Simulation summary

r2SCAN+U predicts that YMnO3 (yttrium manganese oxide) (R3) has an average volume per atom of 11.6 Å³ per atom. When YMnO3 (P63cm) is measured, the volume is 12.41 Å³/atom (293 K, diffraction). r2SCAN+rVV10 predicts that Th3O2Te3Cl2 (P21/m) has a ΔHf of -2.53 eV atom⁻¹. r2SCAN meta-GGA predicts that YTi2O4 (yttrium titanium oxide) (Cmcm) has a maximum on-site magnetic moment of 0.22 μ_B, a Js of 0.00 T and an energy gain of the FM state over the most stable alternative spin configuration of -26 meV per magnetic atom. r2SCAN meta-GGA predicts that the La-Ru-Ga compound LaRu3Ga2 (P6/mmm) (treated as non-magnetic) has a volumetric mass density of 9.19 g cm⁻³, a cohesive energy per atom of 5.09 eV atom⁻¹ and an electronic density of states at the Fermi level N(EF) of 1.282 per eV per atom. r2SCAN meta-GGA predicts that Fe2SiSe4 (P-42m) has an average volume per atom of 23.4 Å³ per atom. r2SCAN meta-GGA gives MgZn2-type ZrRu2 a net magnetic moment μ of 0.00 μB/atom. r2SCAN meta-GGA predicts that the Pd-In-Bi compound Pd2InBi2 (P4/mmm) has a ΔHf of -0.32 eV atom⁻¹. HSE06 hybrid DFT predicts that LiAuCl2 (lithium gold chloride) (P6_222) has a ΔHf of -1.10 eV atom⁻¹. r2SCAN meta-GGA gives ScTaIr4Si2 (Amm2) a calculated band gap Eg of 0.00 eV. r2SCAN meta-GGA gives Cs3Au3As2 (cesium gold arsenide) (R-3m) a volumetric mass density of 6.98 g cm⁻³, a decomposition energy ΔEd (compound minus competing phases) of -132 meV/atom and a cohesive energy per atom of 2.87 eV atom⁻¹. r2SCAN meta-GGA predicts that LiTh2N3 (lithium thorium nitride) (R-3m) has an average volume per atom of 16.9 Å³ per atom. DFT (PBE) gives beta-SrSi2 (I4_1/amd) a net magnetic moment μ of 0.00 μB/atom. the learned potential PET-OMATPES, at its own relaxed structure and not DFT's gives GdZnAlSe4 (gadolinium zinc aluminum selenide) (I222) a MLIP-relaxed volume of 23.71 Å³ per atom, a MLIP formation energy (MLIP-relaxed structures) of -1.279 eV atom⁻¹ and a MLIP energy above competing phases (MLIP-relaxed structures) of 110 meV/atom. r2SCAN meta-GGA gives AgPdF6 (silver palladium fluoride) (P-1) a net magnetic moment μ of 0.00 μB/atom. r2SCAN meta-GGA predicts that CrPtSb (chromium platinum antimonide) (F-43m) has a ΔHf of -0.34 eV atom⁻¹. r2SCAN meta-GGA predicts that the V-Pt-Be compound VPtBe (P6_3/mmc) (treated as non-magnetic) has a bulk elastic modulus of 217 GPa.